According to DFT (r2SCAN), ScMgZn4 (P6/mmm) has a plasma energy ħω_p of 5.92 eV, an RMS Fermi velocity of 6.73 ×10⁵ m/s, a figure of merit ρ0λ of 10.9 ×10⁻¹⁶ Ω m², an ωp,min of 5.46 eV, a largest principal value of ωp of 6.75 eV and a resistivity–mean free path product along the best axis of 9.69 ×10⁻¹⁶ Ω m².
At the DFT (r2SCAN) level, SrAgIn₅ (P4/mmm) shows a width of the photon-energy range with hyperbolic dispersion of 0.00 eV and an interband ε2 averaged over 800–2500 nm of 48.
According to r2SCAN+rVV10, AcHI (R-3m) has an interband threshold energy Eib of 0.37 eV, a percentage of solar radiation absorbed by an opaque slab of 71 %, a visible transmittance T_vis at a film thickness of 10 nm of 51 %, a width of the photon-energy range with hyperbolic dispersion of 0.00 eV and an interband ε2 averaged over 800–2500 nm of 4.2.
At the r2SCAN+rVV10 level, Sn₄SiS₆ (Cc) shows a minimum silicon–sulfur bond distance d_min of 2.09 angstrom and a minimum tin–sulfur bond distance d_min of 2.52 angstrom.
According to r2SCAN+U, Ba₂BiCu₃O₆ (P4/mmm) has a minimum copper–oxygen bond distance d_min of 1.81 angstrom, a minimum bismuth–oxygen bond distance d_min of 2.49 angstrom and a minimum barium–oxygen bond distance d_min of 2.80 angstrom.
In experiments on SbOF (Pnma), the volume is 16.62 Å³/atom (diffraction). At the r2SCAN+rVV10 level, antimony(III) oxyfluoride (SbOF) (P2₁/m) shows a V/N of 16.9 Å^3/atom.
At the DFT (r2SCAN) level, Y₃NiRu (Pmmn) shows an interband ε2 at 3 eV of 14 and an interband ε2 at 5 eV of 5.6.
At the hybrid DFT (HSE06) level, ScHCl₂ (P6₃/mmc) shows a calculated bandgap energy of 4.17 eV.
According to DFT (r2SCAN), Rh₄Ge₃P (Pm) has a V/N of 14.8 Å^3/atom.
According to hybrid DFT (HSE06), LiDySn (P63mc) (remark: 4f levels left out) has a calculated bandgap energy of 0.00 eV.
According to DFT (r2SCAN), ScTiIr (Pnma) has a scandium electric field gradient (Vzz) of -1.47 ×10²¹ V/m², an electric field gradient asymmetry η at the scandium nucleus of 0.17, a magnitude of the Sc quadrupole coupling constant of 7.82 MHz, a Sc NQR frequency ν_NQR (highest line) of 1.67 MHz, a titanium electric field gradient (Vzz) of 1.77 ×10²¹ V/m² and an electric field gradient asymmetry η at the titanium nucleus of 0.59.
According to DFT (r2SCAN), La3CrN5 (I4/mcm) has a modulus of rigidity of 73.0 GPa, a Young's modulus of 187 GPa, a Poisson's ratio (μ) of 0.28, a D_calc of 6.74 g/cm3, a bulk modulus (K) of 140 GPa and a universal anisotropy factor AU of 0.18.